Simulation summary

GGA-PBEsol predicts that ScAgNiSn (F-43m) (remark: without LO-TO splitting) has a highest phonon wavenumber at q = 0 (without LO–TO splitting) of 216 1/cm. GGA-PBEsol gives TiMo2Cu (F-43m, no. 216) (remark: without LO-TO splitting) a highest phonon wavenumber at q = 0 (without LO–TO splitting) of 242 1/cm. r²SCAN gives AlSb (F-43m, no. 216) (remark: without LO-TO splitting) a highest phonon wavenumber at q = 0 (without LO–TO splitting) of 314 1/cm. Measurements on it find a highest zone-centre phonon of 319 cm⁻¹ (infrared reststrahlen reflectivity). GGA-PBEsol predicts that Ga5AlN6 (Cmmm, no. 65) (remark: without LO-TO splitting) has a highest phonon wavenumber at q = 0 (without LO–TO splitting) of 626 1/cm. GGA-PBEsol gives ZnSb2 (I4122, no. 98) (remark: without LO-TO splitting) a highest phonon wavenumber at q = 0 (without LO–TO splitting) of 166 1/cm. HSE predicts that TaMnIrAl (F-43m) (+1.5% uniaxial strain along [111], other dimensions held) (remark: without LO-TO splitting) has a highest phonon wavenumber at q = 0 (without LO–TO splitting) of 318 1/cm. LDA predicts that α-Sb2Te3 (+1.6% uniaxial strain along [1-100], other dimensions held) (remark: without LO-TO splitting) has a highest phonon wavenumber at q = 0 (without LO–TO splitting) of 164 1/cm. As measured, unstrained Sb2Te3 (rhombohedral, R-3m) has a highest zone-centre phonon of 165 cm⁻¹ (Raman spectroscopy). r²SCAN predicts that YLiS2 (P2/m, no. 10) (remark: without LO-TO splitting) has a highest phonon wavenumber at q = 0 (without LO–TO splitting) of 400 1/cm. GGA-PBEsol gives CsRb2TaPo4 (I-42m) (remark: without LO-TO splitting) a highest phonon wavenumber at q = 0 (without LO–TO splitting) of 178 1/cm. GGA-PBEsol gives Zn2ScGa3O8 (R-3m, no. 166) (remark: without LO-TO splitting) a highest phonon wavenumber at q = 0 (without LO–TO splitting) of 666 1/cm. GGA-PBEsol gives AuInSn (P42/mmc) (remark: without LO-TO splitting) a highest phonon wavenumber at q = 0 (without LO–TO splitting) of 145 1/cm. PET-OMat-S (machine-learned potential) predicts that NiCu3Mg2 (P-3m1, no. 164) (on the lattice of NiCu3Al2) (remark: without LO-TO splitting) has a highest phonon wavenumber at q = 0 (without LO–TO splitting) of 340 1/cm.